alpha-MoTe2, 2D sheet, 3-layer slab by HSE06@PBE -> E_vac − E_CBM 3.62 eV [experiment: MoTe2 (P63/mmc): electron affinity 4.14 eV (film, 5.6 nm, UPS valence edge combined with the Tauc gap)]
hcp Hf (P63/mmc), (10-10) surface, film thickness 16.6 Å by PW91 -> density of states within about 0.2 eV of the Fermi energy 1.095 states/eV per atom
W2MoSi6 (C2/m), (100) surface, film thickness 15.6 Å by RPBE (remark: doubtful: it includes the strain energy of another functional's geometry) -> surface energy σ 2.43 J/m2
Al4InAs3Sb2 (Cm) by PBEsol+D3(BJ) -> ΔE_f -0.19 eV/atom